- Ru2Rh [C2/c], -2.4% uniaxial strain along [001]: PET-OMat-S (machine-learned potential) cell volume per atom 13.7 A^3/atom
- In2PN [P-4m2, No. 115], at p = 2 GPa: PBEsol cell volume per atom 19.6 A^3/atom
- Ag5HgSbO6 [P-31c, No. 163]: MACE-MPA-0 (machine-learned potential) cell volume per atom 15.2 A^3/atom
- SnF4 [I4/mmm]: LDA cell volume per atom 12.2 A^3/atom [measured: volume = 13.01 Å³/atom (diffraction)]
- ordered In0.75Al0.25P0.75As0.25 [P3m1, No. 156], +1.5% uniaxial strain parallel to [0001]: PBEsol cell volume per atom 24.9 A^3/atom
- ordered Hf0.25Zr0.25Ti0.5O2 [Pm, No. 6], +1% uniaxial strain parallel to [001]: PBEsol cell volume per atom 18.7 A^3/atom
- ordered HgSe0.5Te0.5 [Pmmm, No. 47]: vdW-DF-cx cell volume per atom 25.5 A^3/atom
- Ta5MoN6 [Pmm2]: PET-OMAD-S (machine-learned potential) cell volume per atom 10.5 A^3/atom
- rock-salt ZnTe [Fm-3m]: PBE cell volume per atom 23.8 A^3/atom [measured: ZnTe (F-43m): volume = 28.08 Å³/atom (diffraction)]
- ScAgBr4 [P2/m, No. 10]: PBE+D3(BJ) cell volume per atom 28.2 A^3/atom
- Li4Mn3CoO8 [P2, No. 3]: PBE+U cell volume per atom 9.2 A^3/atom
- CdSnO2 [P4mm], at 1 GPa: r²SCAN+D3(BJ) cell volume per atom 16.2 A^3/atom
- Pt2CuIn [P4/mmm, No. 123]: vdW-DF-C09 cell volume per atom 15.4 A^3/atom
- Co2SbAsS2 [P21, No. 4], biaxially strained by -1.6% in the (001) plane: PBE cell volume per atom 15.2 A^3/atom
- TiTaRu2 [Fm-3m, No. 225]: PBE cell volume per atom 15.3 A^3/atom
- GaAlAs2 [Cm]: r2SCAN cell volume per atom 22.8 A^3/atom